DFT results

NaCaLuF6 [P3] by PBEsol -> length of lattice vector a 5.936 angstrom, cell length c 3.488 angstrom, density 5.491 g/cm^3, mean nearest-neighbour distance 2.278 angstrom
CdSn2Zn3O6 [P4mm] by r²SCAN+rVV10 -> length of lattice vector a 3.924 angstrom, cell length c 11.61 angstrom, density 5.961 g/cm^3, mean nearest-neighbour distance 2.069 angstrom
Mn4Ir3PtSn4 [P-43m], ferromagnetic alignment by PBEsol -> length of lattice vector a 6.078 angstrom, density 10.85 g/cm^3, mean nearest-neighbour distance 2.624 angstrom
CuCN [P6mm] by HSE06+D3 (remark: doubtful: two programs disagree under rev-vdW-DF2) -> length of lattice vector a 3.602 angstrom
Zr2AlC MAX phase [P63/mmc] by r²SCAN -> length of lattice vector a 3.318 angstrom, cell length c 14.60 angstrom, density 5.284 g/cm^3, mean nearest-neighbour distance 2.486 angstrom [experimental value: a = 3.323, c = 14.57 Å (powder XRD), density 5.3 g/cm³ (theoretical density from lattice parameters)]
Ir2Rh3Ag [P3m1], -1.5% uniaxial deformation along [0001] by r²SCAN -> length of lattice vector a 2.744 angstrom, cell length c 13.28 angstrom, density 15.36 g/cm^3, mean nearest-neighbour distance 2.663 angstrom, smallest first-neighbour distance of rhodium 2.641 angstrom, maximum distance from Rh to its first-shell neighbors 2.841 angstrom
Nb3B4 [Immm], +3.6% uniaxial deformation along [100] by r²SCAN -> length of lattice vector a 3.257 angstrom, b 3.269 angstrom, cell length c 14.03 angstrom, density 7.158 g/cm^3, mean nearest-neighbour distance 2.080 angstrom, smallest first-neighbour distance of boron 1.790 angstrom [experimental value: Nb3B4 (Immm): a = 3.137, b = 3.305, c = 14.82 Å (diffraction, on the paper's own axes); unstrained Nb3B4 (D7b, orthorhombic, Immm): density 7.33 g/cm³]
CoRuNi2 [Pmm2], Pmm2-ordered by PBEsol -> length of lattice vector a 2.541 angstrom, b 7.549 angstrom, cell length c 7.000 angstrom, density 10.29 g/cm^3, mean nearest-neighbour distance 2.450 angstrom
Co7PdNi2 [P3m1] by r²SCAN -> length of lattice vector a 2.523 angstrom, cell length c 20.30 angstrom, density 9.441 g/cm^3, mean nearest-neighbour distance 2.444 angstrom
Mn2Ir3Ge [P-3m1], at 6 GPa by r²SCAN -> length of lattice vector a 4.254 angstrom, cell length c 5.227 angstrom, density 15.39 g/cm^3, mean nearest-neighbour distance 2.597 angstrom, average distance from the Ir site to its 8 nearest neighbors 2.608 angstrom
chalcopyrite AgAlSe2 [I-42d], (001) in-plane biaxial strain of +0.5% by HSE06 -> length of lattice vector a 6.037 angstrom, cell length c 10.89 angstrom, density 4.900 g/cm^3, mean nearest-neighbour distance 2.468 angstrom, smallest first-neighbour distance of silver 2.679 angstrom, maximum distance from Ag to its first-shell neighbors 2.679 angstrom [experimental value: unstrained AgAlSe2 (chalcopyrite, I-42d): a = 5.968, c = 10.77 Å (298 K), density 5.07 g/cm³ (X-ray)]
Zn2Hg2SeTe3 [Cm] by r²SCAN -> length of lattice vector a 7.649 angstrom, b 4.415 angstrom, cell length c 14.65 angstrom, density 6.774 g/cm^3, mean nearest-neighbour distance 2.629 angstrom, angle β between the conventional lattice vectors a and c 100.0 deg
Sr2PtZn3Ga4 [P-4m2] by r²SCAN -> length of lattice vector a 4.342 angstrom, cell length c 10.63 angstrom, density 7.000 g/cm^3, mean nearest-neighbour distance 2.715 angstrom
MnIr3O8 [R-3m], -1% uniaxial strain along [11-20] by rev-vdW-DF2 -> length of lattice vector a 6.169 angstrom, cell length c 12.87 angstrom, density 8.983 g/cm^3, mean nearest-neighbour distance 1.976 angstrom, smallest first-neighbour distance of iridium 2.004 angstrom, maximum distance from Ir to its first-shell neighbors 2.028 angstrom
Sr2MgBi2 [Cmc21] by PBEsol -> length of lattice vector a 4.863 angstrom, b 18.06 angstrom, cell length c 7.904 angstrom, density 5.911 g/cm^3, mean nearest-neighbour distance 3.097 angstrom
Al5NAs2Sb2 [R3m] by r²SCAN -> length of lattice vector a 3.994 angstrom, cell length c 49.36 angstrom, density 3.962 g/cm^3, mean nearest-neighbour distance 2.343 angstrom
Pd9CuSn2 [P4/mmm], +1% uniaxial strain along [110] by r²SCAN -> length of lattice vector a 4.012 angstrom, cell length c 11.57 angstrom, density 11.23 g/cm^3, mean nearest-neighbour distance 2.759 angstrom, smallest first-neighbour distance of tin 2.788 angstrom, maximum distance from Sn to its first-shell neighbors 2.850 angstrom
ZrTi3Co2Ni2Ge4 [Pm], under 6 GPa by r²SCAN -> length of lattice vector a 6.241 angstrom, b 3.730 angstrom, cell length c 7.037 angstrom, density 7.710 g/cm^3, mean nearest-neighbour distance 2.424 angstrom, smallest first-neighbour distance of germanium 2.318 angstrom
Hf7AlC2N2 [Pmm2], under 16 GPa by r²SCAN -> length of lattice vector a 3.197 angstrom, b 7.414 angstrom, cell length c 7.178 angstrom, density 12.97 g/cm^3, mean nearest-neighbour distance 2.128 angstrom, smallest first-neighbour distance of hafnium 2.131 angstrom
8H-SiC, (11-20) in-plane biaxial strain of -1.6% by HSE06 -> length of lattice vector a 3.040 angstrom, cell length c 19.77 angstrom, density 3.330 g/cm^3, mean nearest-neighbour distance 1.859 angstrom, smallest first-neighbour distance of carbon 1.859 angstrom, maximum distance from C to its first-shell neighbors 1.873 angstrom [experimental value: unstrained SiC (4-layer polytype, P63mc): density 3.2 g/cm³ (ceramic, sintered, mixed 4H/6H, powder with 1.69 wt% O); unstrained SiC (8H, P63mc): a = 3.078, c = 20.108 Å]
K2Li4UO6 [P-3m1] by HSE06 -> length of lattice vector a 6.038 angstrom, cell length c 5.608 angstrom, density 4.126 g/cm^3, mean nearest-neighbour distance 2.169 angstrom [experimental value: a = 6.193, c = 5.338 Å (diffraction)]
Ti2WAl2 [C2/m], (001) in-plane biaxial strain of -2.4% by r²SCAN -> length of lattice vector a 12.59 angstrom, b 4.367 angstrom, cell length c 2.856 angstrom, density 7.182 g/cm^3, mean nearest-neighbour distance 2.601 angstrom, smallest first-neighbour distance of titanium 2.633 angstrom
TiMoNiAl5 [Pmm2] by r²SCAN -> length of lattice vector a 3.634 angstrom, b 3.817 angstrom, cell length c 8.386 angstrom, density 4.817 g/cm^3, mean nearest-neighbour distance 2.637 angstrom
tetragonal TlSe by r²SCAN -> length of lattice vector a 8.147 angstrom, cell length c 7.084 angstrom, density 8.006 g/cm^3, mean nearest-neighbour distance 2.897 angstrom [experimental value: a = 8.02, c = 7 Å, density 8.2 g/cm³ (tetragonal)]
GaBAs2 [P-4m2] by r²SCAN -> length of lattice vector a 3.661 angstrom, cell length c 5.363 angstrom, density 5.322 g/cm^3, mean nearest-neighbour distance 2.217 angstrom
Mg3ZnO4 [R-3m] by r²SCAN -> length of lattice vector a 2.983 angstrom, cell length c 58.36 angstrom, density 4.482 g/cm^3, mean nearest-neighbour distance 2.100 angstrom
OsCl4 [Cmmm], (001) in-plane biaxial strain of +1% by HSE06+D3 -> length of lattice vector a 8.157 angstrom, b 8.803 angstrom, cell length c 3.582 angstrom, density 4.287 g/cm^3, mean nearest-neighbour distance 2.302 angstrom, smallest first-neighbour distance of chlorine 2.253 angstrom [experimental value: OsCl4 (Cmmm): a = 7.929, b = 8.326, c = 3.56 Å (experimental cell quoted from Inorg. Chem. 16, on the paper's own axes); unstrained OsCl4 (cubic, P4332): density 4.38 g/cm³]
ScBi3Ru2O9 [C2/m], at 10 GPa by r²SCAN -> length of lattice vector a 16.56 angstrom, b 5.703 angstrom, cell length c 3.944 angstrom, density 9.110 g/cm^3, mean nearest-neighbour distance 2.045 angstrom, smallest first-neighbour distance of bismuth 2.297 angstrom
AlB3As4 [R3m], +1% uniaxial deformation along [1-100] by HSE06 -> length of lattice vector a 3.536 angstrom, cell length c 35.23 angstrom, density 4.717 g/cm^3, mean nearest-neighbour distance 2.108 angstrom, smallest first-neighbour distance of arsenic 2.069 angstrom, maximum distance from As to its first-shell neighbors 2.309 angstrom
Ba2MgMoO6 [Fm-3m] by r²SCAN -> length of lattice vector a 8.095 angstrom, density 6.147 g/cm^3, mean nearest-neighbour distance 2.136 angstrom [experimental value: a = 8.084 Å]
Rb2MgCdF6 [Fm-3m] by HSE06 -> length of lattice vector a 8.510 angstrom, density 4.544 g/cm^3, mean nearest-neighbour distance 2.233 angstrom, smallest first-neighbour distance of rubidium 3.011 angstrom, maximum distance from Rb to its first-shell neighbors 3.011 angstrom
Hf2ZrSiC4 [P3m1], P3m1-ordered, unlike-pair fraction 20% by HSE06 -> length of lattice vector a 3.507 angstrom, cell length c 10.96 angstrom, density 7.464 g/cm^3, mean nearest-neighbour distance 2.052 angstrom